{"formula": "B3 zinc oxide", "case": "shear strain of +1.12% between the [110] and [001] directions", "xc": "PBEsol+D3", "total energy per atom referenced to zero strain [meV per atom]": 0.225, "shearing stress [GPa]": 0.495}
{"formula": "rhombohedral Mg2SnHg2Se5", "sg": "R3m", "xc": "OFR2", "remark": "doubtful: it includes the strain energy of another functional's geometry", "E_f [eV atom⁻¹]": -0.64}
{"formula": "monoclinic HfVSe3Te", "sg": "Pm", "case": "AFM, alternating (001) planes", "xc": "MVS", "calculated band-gap energy [eV]": 0.00}
{"formula": "rhombohedral NaTbO2", "sg": "R-3m", "xc": "PBEsol+SOC", "maximum site-projected spin moment [Bohr magnetons]": 5.737, "maximum absolute m_orb over all atomic sites [Bohr magnetons]": 1.203}
{"formula": "arsenic selenide", "case": "ultrathin sheet, biaxial in-plane strain ε = -1.2%", "xc": "GLLB-SC", "calculated smallest direct gap [eV]": 1.498}
{"formula": "Sr2SiS4", "sg": "P21/m", "xc": "MS-B86bl", "calculated band-gap energy [eV]": 3.47, "experiment": "optical gap = 4.35 eV (roughly, the onset of absorption, at an unstated temperature, by diffuse reflectance, on a powder)"}
{"formula": "monoclinic Ca2Cd3Cu2", "sg": "C2/m", "xc": "PET-OMat-S (machine-learned potential)", "volume per atom [Å³/atom]": 22.2}
{"formula": "UAgGa", "sg": "P63/mmc", "xc": "DFT-LDA", "net magnetization [Bohr magnetons per atom]": 0.84}
{"formula": "tetragonal TiNb4C4", "sg": "I4/m", "case": "[110] axis strained uniaxially by -2%", "xc": "DFT (PBEsol)", "electronic density of states near the Fermi level (within about 0.2 eV) [states/eV per atom]": 0.474, "total energy per atom referenced to zero strain [meV per atom]": 6.281, "σ_uniaxial (tensile > 0) [GPa]": -8.518}
{"formula": "Ti4IrRh3As4", "sg": "P-43m", "xc": "DFT (r2SCAN)", "ρ [g/cm³]": 8.138, "mean distance to the closest neighbouring atom [angstrom]": 2.540, "a [angstrom]": 5.872, "average nearest-neighbor distance at the 4-coordinate Ti site [angstrom]": 2.543}
{"formula": "trigonal Sn3Bi2Se6", "sg": "P-31m", "xc": "MACE-MPA-0 (machine-learned potential)", "E_f [eV atom⁻¹]": -0.38}
{"formula": "tetragonal Ba2MnSe4", "sg": "I4/mmm", "xc": "PBEsol+DMFT", "remark": "not the ground state", "maximum long-time d-shell magnetic moment in the paramagnetic phase [Bohr magnetons]": 3.742, "max. instantaneous d moment [Bohr magnetons]": 3.912}
{"formula": "stannite-type Cu2CdSiTe4", "case": "-3% (100) biaxial strain", "xc": "hybrid DFT (HSE06)", "volume per atom [Å³/atom]": 27.5}
{"formula": "tetragonal Sc2Ni9Ga", "sg": "P4/mmm", "case": "+2.4% (001) biaxial strain", "xc": "HSEsol", "net magnetization [Bohr magnetons per atom]": 0.21}
{"formula": "orthorhombic BaSiOSe2", "sg": "P2_12_12_1", "case": "lattice fixed to that of SrSiOSe2", "xc": "hybrid DFT (HSE06)", "mean distance to the closest neighbouring atom [angstrom]": 2.086, "avg. 1NN shell distance (Ba site) [angstrom]": 2.683}
{"formula": "tetragonal Sr2PdCd", "sg": "P4/mmm", "xc": "PET-MAD-S 1.6 (machine-learned potential)", "polycrystalline shear modulus in the Voigt-Reuss-Hill approximation [GPa]": 16.62, "Young's modulus (Voigt–Reuss–Hill average) [GPa]": 43.28, "elastic modulus C11 [GPa]": 59.91, "elastic modulus C12 [GPa]": 25.16, "elastic modulus C13 [GPa]": 27.31, "elastic modulus C33 [GPa]": 49.82}
{"formula": "HfTiP", "sg": "P-62m", "xc": "hybrid DFT (HSE06)", "electronic density of states near the Fermi level (within about 0.2 eV) [states/eV per atom]": 0.441}
{"formula": "Mn2Co3Al", "sg": "Cmmm", "case": "+0.5% uniaxial strain along [001]", "xc": "PET-OMat-S (machine-learned potential)", "volume per atom [Å³/atom]": 11.5}
{"formula": "cubic Zr4C", "sg": "Pm-3m", "xc": "DFT (PBEsol)", "E_f [eV atom⁻¹]": -0.28}
{"formula": "hexagonal AuSn", "sg": "P6/mmm", "xc": "DFT (r2SCAN)", "E_f [eV atom⁻¹]": 0.11, "experiment": "AuSn (nickel arsenide structure, P63/mmc): formation enthalpy = -31 kJ/mol"}
{"formula": "tetragonal LaPt3Ge", "sg": "P4mm", "xc": "HISS", "volume per atom [Å³/atom]": 19.1}
{"formula": "monoclinic PtMoS4", "sg": "C2/m", "xc": "DFT (r2SCAN)", "calculated band-gap energy [eV]": 0.00}
{"formula": "tetragonal KAgH3", "sg": "I4/mmm", "xc": "vdW-DF2", "hole effective mass mh* harmonically averaged over directions [m₀]": 0.286, "polycrystalline shear modulus in the Voigt-Reuss-Hill approximation [GPa]": 11.24, "Young's modulus (Voigt–Reuss–Hill average) [GPa]": 27.39, "elastic modulus C11 [GPa]": 29.33, "elastic modulus C12 [GPa]": 6.47}
{"formula": "rhombohedral PbTl2MoWO8", "sg": "R3m", "xc": "hybrid DFT (HSE06)", "E_f [eV atom⁻¹]": -1.69}
{"formula": "tetragonal RbLiCdSe2", "sg": "I-4m2", "xc": "DFT (PBEsol)", "min. optical phonon freq. at Γ (imag. as negative) [cm^-1]": 53.08}
{"formula": "marcasite-type rhodium pernitride", "case": "[010] axis strained uniaxially by +1.6%", "xc": "PET-OMat-S (machine-learned potential)", "volume per atom [Å³/atom]": 9.4}
{"formula": "tetragonal CaCuGa6", "sg": "P4/mmm", "case": "under an applied pressure of 5 GPa", "xc": "DFT (PBEsol)", "electronic density of states near the Fermi level (within about 0.2 eV) [states/eV per atom]": 0.225}
{"formula": "trigonal Mn2Co3Ge", "sg": "P-3m1", "case": "under an applied pressure of 6 GPa", "xc": "DFT (r2SCAN)", "volume per atom [Å³/atom]": 11.2}
{"formula": "rhombohedral Ti5C4O", "sg": "R-3m", "xc": "DFT (PBEsol)", "electronic density of states near the Fermi level (within about 0.2 eV) [states/eV per atom]": 0.392, "polycrystalline shear modulus in the Voigt-Reuss-Hill approximation [GPa]": 172.9, "Young's modulus (Voigt–Reuss–Hill average) [GPa]": 422.4, "elastic modulus C11 [GPa]": 497.1, "elastic modulus C12 [GPa]": 124.1, "elastic modulus C13 [GPa]": 144.1}
{"formula": "Y2Mo2O7 pyrochlore", "case": "+1% (001) biaxial strain", "xc": "DFT (r2SCAN)", "volume per atom [Å³/atom]": 12.5, "experiment": "unstrained Y2Mo2O7 (Fd-3m): volume = 12.17 Å³/atom (diffraction)"}
{"formula": "tetragonal Ta3Ti3In2", "sg": "I4mm", "xc": "MACE-MPA-0 (machine-learned potential)", "min. optical phonon freq. at Γ (imag. as negative) [cm^-1]": 74.25}
{"formula": "monoclinic Y3LuTe2SeS", "sg": "Pm", "xc": "MACE-MPA-0 (machine-learned potential)", "E_f [eV atom⁻¹]": -1.59}